Ge2Si5C5 in P3m1, at 1 GPa by DFT (r2SCAN) -> mean atomic volume 12.5 Å³ per atom
WSnO5 in I4mm, #107 by r2SCAN+rVV10 (remark: doubtful) -> hole effective mass (harmonic mean over directions) 1.493 m₀
Ga2In2P3Sb in P3m1, #156 by DFT (LDA) (remark: doubtful) -> density of states N(E) averaged over approximately EF ± 0.2 eV 0.112 states/eV per atom
gallium telluride (GaTe), 2D slab, under an in-plane biaxial strain of -2.4% by HSE06@PBE -> electron affinity (EA) 3.39 eV
Au5Pd3 in I4/mmm, #139 by PET-OMat-S (machine-learned potential) -> heat of formation -0.10 eV atom⁻¹
TaMoS3Se in P3m1, +1% biaxial strain in the (0001) plane, other dimensions held by DFT (LDA) -> density of states N(E) averaged over approximately EF ± 0.2 eV 0.426 states/eV per atom
LaFeGe in P-62m by SevenNet-0 (machine-learned potential) -> minimum optical phonon frequency ω_min at the Γ point (imaginary modes negative) 53.66 cm^-1
CuMnB8 in C2/m, #12 by DFT-PBE -> theoretical band gap 0.00 eV
NbMoS4 in P-6m2, #187, under biaxial strain of +2.4% in the (0001) plane by PBE+D3(BJ) (remark: without LO-TO splitting) -> highest phonon wavenumber at q = 0 (without LO–TO splitting) 429 cm^-1
Ge4S5Se3 in Pm, #6 by PBE+D3(BJ) -> theoretical band gap 0.00 eV
BST50 (BaSrTi2O6) in P4/mmm, #123 by HSEsol -> theoretical direct gap Eg,dir 3.195 eV [measured: BaSrTi2O6 (alloy, Pm-3m): smallest direct gap = 3.96 eV (film, optical transmittance)]
IrTaSi in Pnma, #62 by DFT-PBEsol -> heat of formation -0.86 eV atom⁻¹
SnMn3 in P63/mmc, #194, non-spin-polarized by DFT-PBE -> density of states N(E) averaged over approximately EF ± 0.2 eV 2.613 states/eV per atom, E − EFM (FM-initialized reference) 277.5 meV per Mn atom
L10 FePt in P4/mmm by DFT-PBE -> magnetic moment 1.61 μB/atom [measured: net moment = 1.7 μB/atom]
V3NiAg2O10 in Pm, #6 by PBE+U -> heat of formation -1.71 eV atom⁻¹
AlScLa2O6 in P4/mmm, #123, pressurized to 7.5 GPa by DFT (r2SCAN) -> (V − V0)/V0 -3.621 %
Zn2SrCO in P3m1, #156 by SevenNet-l3i5 (machine-learned potential) (remark: without LO-TO splitting) -> highest phonon wavenumber at q = 0 (without LO–TO splitting) 574 cm^-1
MoW3S6Te2 in Pm, #6, under biaxial strain of +0.75% in the (001) plane by PBE+D3(BJ) -> hole effective mass (harmonic mean over directions) 0.788 m₀, strain-induced change in total energy 1.502 meV/atom, ⟨σ∥⟩ (tension positive) 1.762 GPa
Ir11Ni in P-6m2, +1.2% uniaxial strain along [1-100] by r2SCAN+SOC -> density of states N(E) averaged over approximately EF ± 0.4 eV 1.256 states/eV per atom
rock-salt LaP in Fm-3m, +3% biaxial strain in the (001) plane by PBE+D3(BJ) (remark: without LO-TO splitting) -> highest phonon wavenumber at q = 0 (without LO–TO splitting) 207 cm^-1
cubic perovskite calcium titanate by SCAN -> mean atomic volume 11.5 Å³ per atom [measured: CaTiO3 (Pnma): volume = 11.18 Å³/atom (diffraction)]
Al3P2As in P3m1 by DFT-PBE -> minimum optical phonon frequency ω_min at the Γ point (imaginary modes negative) 78.73 cm^-1, direction-averaged optical dielectric constant 8.538, n∞ (orientational average) 2.922, signed birefringence (nε − nω) 0.000
SiAl7 in P4/mmm, #123 by PET-OMAD-S (machine-learned potential) -> heat of formation 0.04 eV atom⁻¹
In4TeSeS2, 2D slab by WC (remark: doubtful) -> ionization potential (IP) 5.54 eV
In4Ga3BN8 in Pm by RPBE -> me* 0.08 m₀
TaGe in F-43m by DFT (LDA) -> mean atomic volume 23.6 Å³ per atom
Si2GeO6 in C222, #21, pressurized to 5 GPa by DFT-PBEsol -> a 5.081 angstrom, unit cell dimension b 8.839 angstrom, lattice constant c 5.635 angstrom, density 2.949 g/cm3, average nearest-neighbour interatomic distance 1.617 angstrom, shortest O–neighbor distance in the first coordination shell 1.600 angstrom
TiGe in F-43m, #216 by GW (G0W0 from PBE) (remark: doubtful: the step to a band edge, which was taken from another method's bands, may not hold here) -> theoretical band gap 0.44 eV
SnGeSe2 in Pmc21, #26, under biaxial strain of -0.75% in the (001) plane by rev-vdW-DF2 -> a 4.000 angstrom, unit cell dimension b 4.414 angstrom, lattice constant c 11.33 angstrom, density 5.798 g/cm3, average nearest-neighbour interatomic distance 2.634 angstrom, shortest Se–neighbor distance in the first coordination shell 2.553 angstrom
In6TeO12 in R-3, #148 by SCAN -> me* 0.20 m₀
marcasite FeS2 in Pnnm, +0.8% uniaxial strain along [001] by PET-OMat-S (machine-learned potential) -> strain-induced change in total energy 0.653 meV/atom, applied uniaxial stress (σ > 0 for tension) 2.057 GPa
Ga4ZnCdO8 in F-43m, #216, pressurized to 10 GPa by HSE06@PBE -> theoretical band gap 3.94 eV